Simulation summary

BPS4 (No. 23) by r2SCAN+D3(BJ) → theoretical band gap 2.3 eV; vs lab value: BPS4 (alloy, Ibam): band gap 3.3 eV (UV-vis-NIR spectroscopy)
TaNi2Si2 (I4/mmm) by mBEEF → density of states within about 0.2 eV of the Fermi level 0.439 states/eV per atom
CTiW (No. 157) by PET-OMAD-S (machine-learned potential) → lowest optical phonon at the zone centre (negative if imaginary) 126.2 cm⁻¹
Al2In3N2Sb3 (No. 160) by TPSS → theoretical band gap 0.0 eV